Computed values

We ran SOGGA on BaSi2 (P4332) and found that its mean atomic volume is 24 Å³/atom. When BaSi2 (P-3m1) is measured, the volume is 25.20 Å³/atom (diffraction).